Simulation summary

According to r2SCAN+rVV10, Au3Zn3Ga4 intermetallic (Im-3m) has a cell volume per atom of 18 Å³/atom. When PbI2 (R-3m) is measured, the volume is 41.84 Å³/atom (diffraction). According to r2SCAN+rVV10, lead iodide (R3m) has a cell volume per atom of 42 Å³/atom. At the DFT (r2SCAN) level, ZrPd2Au intermetallic (I4/mmm) shows a cell volume per atom of 17 Å³/atom. Experimentally, Be(OH)2 (P212121) has a volume of 7.36 Å³/atom (50 K, diffraction). According to r2SCAN+rVV10, beryllium hydroxide (Cmc21) has a cell volume per atom of 7 Å³/atom. When PbZrO3 (Pbam) is measured, the volume is 14.25 Å³/atom (300 K, diffraction). According to DFT (PBEsol), lead zirconate (Ima2) has a cell volume per atom of 14 Å³/atom. At the DFT (r2SCAN) level, Ta3Zr4C3N5 (Cm) shows a cell volume per atom of 12 Å³/atom. At the r2SCAN+rVV10 level, Mg3PN (Pnma) shows a cell volume per atom of 14 Å³/atom. According to r2SCAN+rVV10, the lithium cobalt nitride LiCoN (Pmma) has a cell volume per atom of 11 Å³/atom. According to r2SCAN+rVV10, ThHgSn4 intermetallic (P4/mmm) has a cell volume per atom of 26 Å³/atom. According to DFT (r2SCAN), NpPt2Si2 (P4/nmm) has a cell volume per atom of 18 Å³/atom. At the DFT (r2SCAN) level, the titanium tantalum aluminum carbide Ti2Ta4Al2C5 (R-3m) shows a cell volume per atom of 12 Å³/atom. According to DFT (PBE), ThSn intermetallic (Fm-3m) has a cell volume per atom of 33 Å³/atom.